Within PBEsol, Na6GeTe (Pmmm) is found to have a V/N of 37.4 Å³/atom.
Within rigid-ion Morse (force field), Ge2Si3O10 (C2) (+1% biaxial strain in the (001) plane) is found to have a V/N of 24.1 Å³/atom.
In experiments on GeO2 (P42/mnm), the volume is 9.22 Å³/atom (diffraction). beta-quartz GeO2 (P6222) was studied in MACE-MPA-0 (machine-learned potential), where its V/N equals 16.8 Å³/atom.
CaAl2HfO6 (Imm2) (pressure: 12 GPa) was studied in PET-OMat-S (machine-learned potential), where its V/N equals 9.6 Å³/atom.
Within PBEsol, Cd3Se2Te (P3m1) (under uniaxial strain of +0.75% in the [0001] direction) is found to have a V/N of 30.2 Å³/atom.
Within PET-OMat-S (machine-learned potential), NaMoO3 (R-3c) (under biaxial strain of +1% in the (0001) plane) is found to have a V/N of 11.9 Å³/atom.
Cr4ZnSiC2 (P-6m2) was studied in PBEsol, where its V/N equals 10.5 Å³/atom.
Within PBE, perovskite RbMnF3 (Pm-3m) (+1.6% biaxial strain in the (001) plane) is found to have a V/N of 16.2 Å³/atom.
Within PBEsol, Al6PAs2Sb3 (Pm) is found to have a V/N of 25.4 Å³/atom.
When unstrained HfO2 (P21/c) is measured, the volume is 11.53 Å³/atom (diffraction). Within PBEsol, t-HfO2 (under biaxial strain of -2.4% in the (001) plane) is found to have a V/N of 10.4 Å³/atom.
Measurements on Cu2ZnGeSe4 (I-42m) at ambient pressure find a volume of 21.73 Å³/atom (diffraction). stannite-type Cu2ZnGeSe4 (pressure: 2 GPa) was studied in PET-MAD-S 1.6 (machine-learned potential), where its V/N equals 21.2 Å³/atom.
Within EAM (force field), CoPd (P-3m1) is found to have a V/N of 13.2 Å³/atom.
Within PBE, SnGe13 (Cm) (-3% biaxial strain in the (010) plane) is found to have a V/N of 23.7 Å³/atom.
Within r2SCAN, Cd2SeTe (P3m1) (+3% biaxial strain in the (0001) plane) is found to have a V/N of 33.1 Å³/atom.
Si3GeSn2 (Cm) (under uniaxial strain of -2.25% in the [001] direction) was studied in PBEsol, where its V/N equals 24.5 Å³/atom.
MgCuPI (P4/mmm) was studied in PET-OMat-S (machine-learned potential), where its V/N equals 20.8 Å³/atom.